Computed values

RbBaAsS4 [P21/m] by r²SCAN+rVV10 → mean atomic volume 29.0 Å³ per atom
Y₂MnCo₂ [Immm] by r2SCAN meta-GGA → mean atomic volume 18.8 Å³ per atom
MgZrIn₂ [P4/mmm] by r2SCAN meta-GGA → mean atomic volume 21.4 Å³ per atom
Pt₅Ge [P1̄] by r2SCAN meta-GGA → mean atomic volume 15.4 Å³ per atom
C₂₆H₁₀F₂N₄S₂ [P1̄] by r²SCAN+rVV10 → mean atomic volume 10.9 Å³ per atom; vs experimental value: volume = 11.63 Å³/atom (298 K, diffraction)
Pd₂Te₂Se [P2₁/m] by r2SCAN meta-GGA → mean atomic volume 22.9 Å³ per atom
Pb2ZnNpO6 [P21/c] by r²SCAN+U → mean atomic volume 14.0 Å³ per atom
Ca₄RuGa [C2/c] by r2SCAN meta-GGA → mean atomic volume 27.2 Å³ per atom
Mg₃CuAg₂ [P4/mmm] by r2SCAN meta-GGA → mean atomic volume 17.1 Å³ per atom
C₁₀H₈CaF₄O₆ [C2/c] by r²SCAN+rVV10 → mean atomic volume 11.8 Å³ per atom
Fe2Ti3Sn(PO4)6 [P1] by r²SCAN+U → mean atomic volume 12.5 Å³ per atom
Ti6Pt5Ga [C2/m] by r2SCAN meta-GGA → mean atomic volume 15.4 Å³ per atom
Sr₃CeTi₄O₁₂ [Pm] by r²SCAN+U → mean atomic volume 12.0 Å³ per atom
KCaSmBr₆ [P3̄1c] by r²SCAN+rVV10 → mean atomic volume 36.0 Å³ per atom
Nb₄C₂AsP [P6̄m2] by r2SCAN meta-GGA → mean atomic volume 14.0 Å³ per atom
Ca2Ni3Ga [P63/mmc] by r2SCAN meta-GGA → mean atomic volume 16.1 Å³ per atom